First-principles data

Formula	Symmetry	Case	Theory	Remark	Result	lab value
In3AsSb2	P-3m1	-	OFR2	-	calculated electronic band gap 0.00 eV	-
PtTlF₃	Pm3̄m	-	DFT-r2SCAN	-	density 9.297 g/cm3; mean distance to the closest neighbouring atom 2.348 Å; a-axis length 4.336 Å; average of the 6 shortest interatomic distances from the Pt site 2.168 Å	-
ZnTi₅Si₂	I4/mmm	-	PBEsol+DMFT	-	calculated electronic band gap 0.00 eV	-
Hf3AuN	Pm-3m	-	PET-OMat-S (machine-learned potential)	-	average volume per atom 17.1 Å³ per atom	-
AlLu₃O₆	R3	pressure: 9 GPa	B3LYP	-	calculated lowest direct band-gap energy E_dir 6.603 eV	-
GaZn₃Au₄Ca₂	P4̄m2	[110] axis strained by -4.5%, remaining dimensions unchanged	MS-B86bl	doubtful	density of states within about 0.2 eV of the Fermi energy 0.393 states/eV per atom	-
face-centered cubic gold	-	[110] axis strained by +2.4%, remaining dimensions unchanged	DFT (LDA)	-	density of states within about 0.2 eV of the Fermi energy 0.286 states/eV per atom; ⟨vF⟩ 13.37 10⁵ m/s	-
Ga₆SeTe₈	P3m1	using the Sb₆SeTe₈ cell parameters	rev-vdW-DF2	-	density of states within about 0.4 eV of the Fermi energy 0.495 states/eV per atom	-
Si₂H₇NS	Cc	+0.75% biaxial strain parallel to (001)	DFT-HSE06	-	calculated electronic band gap 4.03 eV	-
Ag₃CeAs₂	P3̄m1	-	DFT-HSE06	-	magnetic moment per atom 0.17 Bohr magnetons per atom	-
Sn3SiO8	C222	-	SevenNet-l3i5+D3(BJ) (machine-learned potential)	-	heat of formation -1.82 eV/atom	-
CoCuO4	I41md	at 12 GPa	HSE03	-	calculated electronic band gap 0.00 eV	-
Cd₃SnSTe₃	P3m1	-	DFT-HSE06	-	calculated electronic band gap 0.46 eV	-
C₆H₇N₃OS	P2₁/c	pressure: 3 GPa	DFT (LDA)	-	average volume per atom 8.4 Å³ per atom	C6H7N3OS (P21/c) at ambient pressure: volume 10.95 Å³/atom (293 K, diffraction)
C₅H₅Cl₃Ti	P2₁/m	pressure: 1 GPa	DFT-r2SCAN	-	direction-averaged hole mass mh (harmonic mean) 3.327 mₑ	-
ZnMgO₂	C2/m	-3% biaxial strain parallel to (001)	rigid-ion Morse (force field)	-	average volume per atom 8.9 Å³ per atom	-